Calculated properties

Calculations on the (100) surface of InAl2As3 (I-4m2) (4.1 Å film) with GGA-PBEsol yield a surface energy of 0.6 J/m².
Calculations on a neutral Se-on-S antisite (site 5 of 5) in W4S5Se3 (P1) (24-atom cell, from the pure elements) with PBE+D3(BJ) yield a formation energy of 0.6 eV.
Calculations on the (001) surface of ZrTi<sub>2</sub>N<sub>3</sub> (Immm, #71) (film thickness 9.3 Å) with r²SCAN yield a work function of 3.2 eV.
With GGA-PBEsol, we obtain for O substituting for N (next to 3 In and 3 Sc) in Sc3InN4 (R-3m) (6.25% O) a lattice constant a of 3.200 Å, a lattice constant c of 31.18 Å, a mean distance from the doped site to its 6 nearest neighbours of 2.315 Å and a change in volume per atom of -0.146 %.
Calculations on W<sub>3</sub>Mo<sub>5</sub> (Pmmm, #47) with RPBE yield a density of states within about 0.4 eV of the Fermi level of 0.583 states/eV per atom.
Calculations on the (100) surface of PdNiSi<sub>2</sub> (Pmn2<sub>1</sub>, #31) (film thickness 5.1 Å) with MACE-MPA-0 (machine-learned potential) yield a surface energy of 1.5 J/m².
Calculations on the (11-20) surface of PbSnSeTe (R3m, #160) (film thickness 6.6 Å) with GGA-PBEsol yield a mean distance to the nearest neighbour of 2.791 Å, a distance between the film's outermost nuclei of 4.473 Å and a shortest distance between two atoms of 2.554 Å.
Calculations on the (11-20) surface of PbSnSe<sub>2</sub> (R-3m, #166) (film thickness 4.3 Å) with GGA-PBE yield an ionization energy of 4.6 eV.
Calculations on the (11-20) surface of MgZn3O4 (R-3m) (4.6 Å film) with r²SCAN yield a work function of 4.8 eV.
With GGA-PBEsol, we obtain for Ta<sub>2</sub>WRu (P4/mmm, #123) an elastic Debye temperature of 335.8 K.
In the lab, undoped KTaO3 (Pm-3m) shows a band gap of 3.6 eV (powder, diffuse reflectance absorption spectroscopy). Calculations on Va<sub>Ta</sub><sup>0</sup> in perovskite KTaO<sub>3</sub> (supercell of 40 atoms) with r²SCAN0 (remark: doubtful: the moment doesn't fit the electron count, so bands are partly filled on this k-mesh) yield a calculated widest gap near the Fermi level of 1.173 eV, a calculated gap between filled and empty levels of 0.000 eV, a net spin moment of the cell of 4 μB and a largest spin moment on one atom of 0.499 μB.
With revPBE, we obtain for the (110) surface of CsNaAu<sub>2</sub> (P4/mmm, #123) (film thickness 11.1 Å) a density of states within about 0.2 eV of the Fermi level of 0.080 states/eV per atom.
Calculations on P substituting for C in TaNbCN (P3m1) (25% P) with GGA-PBEsol yield a lattice constant a of 3.059 Å, a lattice constant c of 5.573 Å, a mean distance from the doped site to its 6 nearest neighbours of 2.353 Å and a change in volume per atom of 5.707 %.
Experiment gives LiBr (Fm-3m) a = 5.49 Å (NaCl structure, x-ray diffraction). With GGA-PBEsol, we obtain for rock salt LiBr (Fm-3m, #225) a lattice constant a of 5.410 Å.
With PBE+D3(BJ), we obtain for SnPbSi2CGe3 (Pm) (remark: doubtful: it includes the strain energy of another functional's geometry) an energy of mixing from SnSi3CGe3 and SnPb3CGe3 in the Amm2 structure of 31.04 meV/atom.
Calculations on TaNb<sub>3</sub>P<sub>3</sub>N (Pm, #6) with GGA-PBEsol yield a formation energy of -1.0 eV per atom.
In experiments on SiC (phase not stated), the mean surface energy is 2.8 J/m² (ceramic). With GGA-PBEsol, we obtain for the (10-10) surface of SiC (P6<sub>3</sub>/mmc, #194) (film thickness 5.0 Å) (remark: doubtful: it includes the strain energy of another functional's geometry) a surface energy of 2.9 J/m².
With GGA-PBE, we obtain for a neutral Ga vacancy in CoGa2O4 (Fd-3m) (28-atom cell) a mean outward shift of the defect site's first shell of neighbours of 0.183 Å and a largest shift of a host atom of 0.215 Å.
With PBE+D3, we obtain for a neutral P vacancy (site 2 of 3) in Al6P5As (Pmm2) (24-atom cell) (remark: doubtful: the moment doesn't fit the electron count, so bands are partly filled on this k-mesh) a net spin moment of the cell of 0.889 μB and a largest spin moment on one atom of 0.289 μB.
Experimentally, Bi2Te3 (R-3m) has a hole mass of 0.2 m_e (300 K). Calculations on rhombohedral Bi2Te3 (R-3m) with r²SCAN+D4 yield a hole mass (harmonic mean over directions) of 0.188 m_e.
With SevenNet-0+D3(BJ) (machine-learned potential), we obtain for the (100) surface of LaTeF (P4/nmm, #129) (film thickness 10.6 Å) a surface energy of 0.9 J/m².
With r²SCAN, we obtain for CoCuAl4 (P4/mmm) a density of states within about 0.4 eV of the Fermi level of 0.509 states/eV per atom.
With HSE06@PBE, we obtain for a (11-20)-cut slab of In<sub>2</sub>GaAs<sub>3</sub> (t<sub>film</sub> ≈ 11 Å, surface ∥ parent {110}_cubic, outermost As → N) an ionization energy of 5.2 eV.
With GGA-PBE, we obtain for ZrN (P6<sub>3</sub>/mmc, #194) a lattice constant a of 3.192 Å and a lattice constant c of 5.502 Å.